We ran PET-MAD-S 1.6 (machine-learned potential) on KNa3Ga6 (I4mm) (-3% biaxial strain in the (001) plane) and found that its energy relative to the unstrained cell is 12.96 meV/atom and its mean in-plane stress, positive in tension is -3.029 GPa.
We ran Stillinger-Weber (force field) on ordered CdS0.75Se0.25 (P3m1, #156) and found that its elastic constant C44 is 36.02 GPa, its Poisson's ratio (Hill average) is 0.232, its longitudinal speed of sound in a polycrystal is 4.667 km/s, its transverse speed of sound in a polycrystal is 2.759 km/s and its elastic Debye temperature is 309.0 K.
We ran PBE0 on the copper indium fluoride CuInF4 (C2/m, #12) ((001)-plane biaxial strain: -1.6%) (remark: doubtful: the step to a band edge, which was taken from another method's bands, may not hold here) and found that its calculated band gap is 1.19 eV.
We ran PET-OMat-S (machine-learned potential) on GeVCSn (P3m1, #156) (remark: not the ground state) and found that its bulk modulus is 67 GPa.
When YCr2Fe10 intermetallic (Immm, #71) is calculated with DFT (PBE), the lattice constant a is 4.663 Å, the lattice constant b is 8.346 Å and the lattice constant c is 8.434 Å.
When O3-type sodium cobalt oxide (pressurized to 10 GPa) is calculated with SCAN (remark: doubtful), the hole mass (harmonic mean over directions) is 3.645 m_e.
We ran DFT (PBEsol) on magnesium metagermanate (Cm, #8) (-0.5% uniaxial strain parallel to [100]) and found that its energy relative to the unstrained cell is 0.127 meV/atom and its uniaxial stress, positive in tension is -0.525 GPa.
We ran PBE+D3(BJ) on the barium gold scandium chloride Ba2AuScCl8 (P4mm, #99) and found that its energy of formation is -1.88 eV per atom.
We ran SevenNet-l3i5 (machine-learned potential) on VFe2Sn (I4/mmm) (+1% biaxial strain in the (100) plane) and found that its volume is 13.5 Å³ per atom. Experimentally, unstrained VFe2Sn (Fm-3m) has a volume of 13.23 Å³/atom (diffraction).
We ran LAK on Pd5PbSn intermetallic (R3m, #160) (remark: doubtful: it includes the strain energy of another functional's geometry) and found that its energy of formation is -0.20 eV per atom.
When Lu2ScAl9 intermetallic (P-3m1, #164) is calculated with DFT (PBEsol), the density of states within about 0.4 eV of the Fermi level is 0.348 states/eV per atom.
We ran SevenNet-0+D3(BJ) (machine-learned potential) on the copper indium aluminum oxide Cu2InAlO4 (C2/m, #12) and found that its energy of formation is -1.60 eV per atom.
When beta-Y2Si2O7 (C2/m) (+3% uniaxial strain along [001]) is calculated with r2SCAN meta-GGA, the mean electron mass is 0.52 electron masses.
We ran rigid-ion Morse (force field) on TiSnSi2O8 (P-4m2) (remark: without LO-TO splitting) and found that its top optical phonon is 1044 cm⁻¹.
When the bismuth gallium sulfide BiGaS3 (P2_1/m, #11) is calculated with PET-OMat-S (machine-learned potential), the lowest optical phonon at the zone centre (negative if imaginary) is 32.56 cm⁻¹.
When the gallium scandium oxide GaScO3 (R32, #155) is calculated with DFT (PBEsol) (remark: without LO-TO splitting), the top optical phonon is 645 cm⁻¹.
We ran PET-OMat-S (machine-learned potential) on AuCu3-type LaPd3 and found that its bulk modulus is 107 GPa.
We ran DFT (PBEsol) on the iron oxide Fe7O8 (R-3m, #166) (-3% uniaxial strain parallel to [0001]) (remark: doubtful) and found that its density of states within about 0.4 eV of the Fermi level is 0.801 states/eV per atom, its energy relative to the unstrained cell is 3.976 meV/atom and its uniaxial stress, positive in tension is -3.812 GPa.
When Pt6CoNiSi8 (Cm) (+3% biaxial strain in the (001) plane, other dimensions held) is calculated with DFT (PBEsol), the calculated band gap is 0.00 eV.
We ran MACE-MPA-0 (machine-learned potential) on lonsdaleite germanium and found that its volume is 23.6 Å³ per atom. In experiments on Ge (Fd-3m), the volume is 22.63 Å³/atom (298 K, diffraction).
When ordered Hf0.75Ti0.25S2 (I-42m, #121) is calculated with DFT (PBEsol), the energy of formation is -1.31 eV per atom.
We ran PBE0@PBE on rock-salt rubidium bromide and found that its calculated smallest direct gap is 6.256 eV. Experimentally, it has a band gap of 7.2 eV (NaCl structure).
When the manganese vanadium carbide MnVC2 (P-6m2, #187) is calculated with MACE-MPA-0 (machine-learned potential), the elastic constant C44 is 76.30 GPa, the Poisson's ratio (Hill average) is 0.348, the longitudinal speed of sound in a polycrystal is 8.151 km/s, the transverse speed of sound in a polycrystal is 3.936 km/s and the elastic Debye temperature is 641.3 K.
When cubic perovskite PbSnO3 (Pm-3m) is calculated with PBE0, the calculated smallest direct gap is 4.384 eV. In the lab, PbSnO3 (Fd-3m) shows a band gap of 2.8 eV (powder, UV-vis diffuse reflectance).